First-principles data

When ZrRuRhGa [F-43m] is calculated with PET-OMat-S (machine-learned potential), the volume is 15.7 Å³/atom.
We ran SCAN on NbTa2 [Fd-3m] and found that its volume is 18.5 Å³/atom.
We ran HSE06 hybrid DFT on CaMn2Bi2 [P2_1/m] (remark: not the ground state; doubtful: it relaxed to a cell whose proportions differ from the given one's by over 8%) and found that its volume is 28.0 Å³/atom.
When CaCdZn5Se7 [R3m] is calculated with r2SCAN meta-GGA, the volume is 25.0 Å³/atom.
When GaAlIn3BAs6 [Cm] is calculated with r2SCANh+SOC, the volume is 23.6 Å³/atom.
We ran r2SCAN meta-GGA on MgCd2As2 [P-3m1] and found that its volume is 22.3 Å³/atom.
When Ga2NP [P3m1] (+1.2% biaxial strain in the (10-10) plane) is calculated with DFT (PBEsol), the volume is 15.8 Å³/atom.
We ran r2SCAN meta-GGA on In3AlP3As [R3m] and found that its volume is 25.0 Å³/atom.
We ran r2SCAN meta-GGA on PoAl2S4 [I4/m] and found that its volume is 24.8 Å³/atom.
We ran HSE06 hybrid DFT on VPd2Pt [P4/mmm] (-1.6% biaxial strain in the (100) plane) and found that its volume is 14.5 Å³/atom.
We ran HISS+SOC on Ti2TaNbGe2 [P-4m2] and found that its volume is 16.7 Å³/atom.
When SrAuBi [F-43m] is calculated with r2SCAN meta-GGA, the volume is 30.3 Å³/atom. Measurements on SrAuBi (P63/mmc) find a volume of 28.80 Å³/atom (diffraction).